According to r²SCAN, the Mg-Ag-Zn compound Mg5AgZn2 in I4/mcm, no. 140 has a real relative permittivity (n² − k²) at 633 nm of -29 and an imaginary dielectric function ε_2(633 nm) of 14.
At the r²SCAN level, uranium ruthenium phosphide (URu6P4) in P-6m2, no. 187 shows an unscreened Drude plasma frequency ħω_p of 2.31 eV, a smallest principal value of unscreened ħω_p of 1.90 eV, a lowest plasmon energy of 20.19 eV, an opaque-surface solar absorptance α_sol of 45 %, a luminous transmittance T_lum for a 10 nm thin film of 19 % and a bandwidth of hyperbolic dispersion of 0.00 eV.
According to r²SCAN, potassium manganese neptunium oxide (KMnNpO6) in P312, no. 149 has a size of the spin moment per manganese atom with spin-orbit interaction included of 2.42 Bohr magnetons.
At the r²SCAN level, the 99Ru Mössbauer spectrum of Cr-Ru-Pd compound Cr4RuPd in F-43m, no. 216 shows a Ru isomer shift relative to Ru metal of -0.13 mm/s and an eQV_zz(Ru) of 0.00 mm/s.
At the r²SCAN level, MnIr2Pt in P4/mmm shows a ρ × λ (worst axis) of 10.5 ×10⁻¹⁶ Ω m².
At the r²SCAN level, the Zr-Pd-Zn compound ZrPdZn11 in C2/m, no. 12 shows an abs. cross section per particle volume (small sphere in water, 400–700 nm) of 13 μm²/μm³ and an abs. cross section per particle volume (small sphere in water, 700–1350 nm) of 4.5 μm²/μm³.
According to r²SCAN, nickel rhodium indium boride (NiRh2InB) in P4/mmm, no. 123 has a ΔE_f of -0.4 eV per atom.
According to r²SCAN, yttrium silver germanide (YAgGe2) in P4/mmm, no. 123 has a reflectivity at 450 nm of 60 %, a reflectivity at 550 nm of 65 %, a reflectivity at 633 nm of 68 % and a reflectivity at 650 nm of 69 %.
At the r²SCAN level, yttrium rhodium gallium germanide (YRh2GaGe) in I4mm, no. 107 shows an abs. cross section per particle volume (small sphere in water, 400–700 nm) of 21 μm²/μm³ and an abs. cross section per particle volume (small sphere in water, 700–1350 nm) of 5.8 μm²/μm³.
At the r2SCAN+rVV10 level, the La-Ga-Bi compound La2GaBi4 in P-4m2, no. 115 shows an abs. cross section per particle volume (small sphere in water, 400–700 nm) of 13 μm²/μm³ and an abs. cross section per particle volume (small sphere in water, 700–1350 nm) of 5.0 μm²/μm³.
Experimentally, VS (P63/mmc) has a volume of 14.21 Å³/atom (diffraction). According to r²SCAN, vanadium sulfide (VS) in P-6m2, no. 187 has a V/N of 13 Å³/atom.
According to r2SCAN+U, CrTiVO6 in P42nm has a modulus of the titanium nuclear quadrupole coupling e²Qq/h of 3.44 MHz, a frequency of the uppermost Ti NQR line of 0.694 MHz, a V_zz(V) of 2.19 ×10²¹ V/m², an EFG asymmetry (V) of 0.60, a modulus of the vanadium nuclear quadrupole coupling e²Qq/h of 2.76 MHz and a frequency of the uppermost V NQR line of 0.568 MHz.